Computed values

LDA run on TiNbO4 [I-4m2], +1.6% [110] uniaxial strain (remark: doubtful) finished: mean atomic volume = 11.8 Å³/atom
PBE run on WAl4 [Cm] finished: mean atomic volume = 16.2 Å³/atom
PBEsol run on IrNiSi4 [R-3m] finished: mean atomic volume = 14.2 Å³/atom
PBE run on FePt3Ni2 [Pmmm], (001) in-plane biaxial strain of +0.5% finished: mean atomic volume = 13.7 Å³/atom
PBE run on Cu2ZnSnO4 [P-3m1] finished: mean atomic volume = 13.9 Å³/atom
PBE run on HfWC2 [P3m1] finished: mean atomic volume = 14.1 Å³/atom
r2SCAN run on WS3 [Pm-3m], (111) in-plane biaxial strain of +1.2% finished: mean atomic volume = 25.6 Å³/atom
MACE-MPA-0 (machine-learned potential) run on TiCoPtAl [Pmmm], (001) in-plane biaxial strain of -1.6% finished: mean atomic volume = 13.6 Å³/atom
SevenNet-l3i5 (machine-learned potential) run on NaLiS2 [P63/mmc] finished: mean atomic volume = 19.5 Å³/atom
PET-OMat-S (machine-learned potential) run on Li6CoBi2 [P-62m] finished: mean atomic volume = 19.5 Å³/atom
GFN1-xTB (tight binding) run on Co3NiSi8 [R-3m], -1% uniaxial strain along [11-20] finished: mean atomic volume = 13.9 Å³/atom
rev-vdW-DF2 run on Ge2SbGaTe5 [P3m1], -1.2% [0001] uniaxial strain finished: mean atomic volume = 28.3 Å³/atom
PBE run on Ti3P2Se3 [P-62m] finished: mean atomic volume = 18.3 Å³/atom
PET-OMat-S (machine-learned potential) run on RuNiGeSi [P21/m] finished: mean atomic volume = 13.7 Å³/atom
PBEsol run on MnFePtNi5 [Pmmm] finished: mean atomic volume = 11.4 Å³/atom
WC run on LaHg2 [P6/mmm] finished: mean atomic volume = 25.3 Å³/atom; vs observed: volume = 25.83 Å³/atom (diffraction)
PBEsol run on ordered PtGe0.125Si0.875 [Pm], (100) in-plane biaxial strain of -3% finished: mean atomic volume = 14.7 Å³/atom
MACE-MPA-0 (machine-learned potential) run on Ti2WGe6 [C222], (001) in-plane biaxial strain of +1.5% finished: mean atomic volume = 16.1 Å³/atom
r2SCAN run on Cs2PtI6 [Fm-3m], (111) in-plane biaxial strain of +0.8% finished: mean atomic volume = 43.5 Å³/atom; vs observed: unstrained Cs2PtI6 (Fm-3m): volume = 38.59 Å³/atom (diffraction)
LAK run on Y2AsPO8 [I-4m2] finished: mean atomic volume = 12.8 Å³/atom
PBEsol run on ordered In0.5Ga0.5Sb [P3m1] finished: mean atomic volume = 31.5 Å³/atom
PBEsol run on HfZrTi2Si4 [Pm], +2.4% biaxial strain in the (001) plane finished: mean atomic volume = 16.3 Å³/atom
MACE-MPA-0 (machine-learned potential) run on LaPbAlNbO6 [F-43m], at 20 GPa finished: mean atomic volume = 11.4 Å³/atom
LAK run on KInSn2O6 [I-42m], P = 4 GPa finished: mean atomic volume = 12.5 Å³/atom
PET-MAD-S 1.6 (machine-learned potential) run on Zn2Si [Fd-3m] finished: mean atomic volume = 15.2 Å³/atom
MACE-MPA-0 (machine-learned potential) run on ordered Zn0.5Cd0.5Ga0.5Al1.5O4 [R3m] finished: mean atomic volume = 10.5 Å³/atom
SevenNet-0 (machine-learned potential) run on Au2Cu2In3Sn [Pmm2] finished: mean atomic volume = 20.2 Å³/atom
r2SCAN run on NaLaHf2O6 [Fm-3m] finished: mean atomic volume = 13.5 Å³/atom
r2SCAN run on ScAlGaN3 [C2/c] finished: mean atomic volume = 9.8 Å³/atom
optB88-vdW run on ZrCl4 [P2/c] finished: mean atomic volume = 27.0 Å³/atom; vs observed: volume = 27.82 Å³/atom (diffraction)
SevenNet-l3i5 (machine-learned potential) run on LiScRu2O6 [I-42m] finished: mean atomic volume = 11.1 Å³/atom
PBE run on LiHTa2O6 [R3], at 1.5 GPa finished: mean atomic volume = 9.8 Å³/atom